When Al4NPAs2 (space group R3m) is calculated with GFN1-xTB (tight binding), the bulk modulus is 73 GPa.
When Fe3GaC (space group Pm-3m) is calculated with PET-OMat-S (machine-learned potential), the bulk modulus is 200 GPa.
When half-Heusler LiZnAs is calculated with rSCAN, the bulk modulus is 61 GPa.
When InP (space group #187) is calculated with GFN1-xTB (tight binding), the bulk modulus is 87 GPa. In the lab, InP (F-43m) shows a bulk modulus of 71 GPa (from measured elastic constants).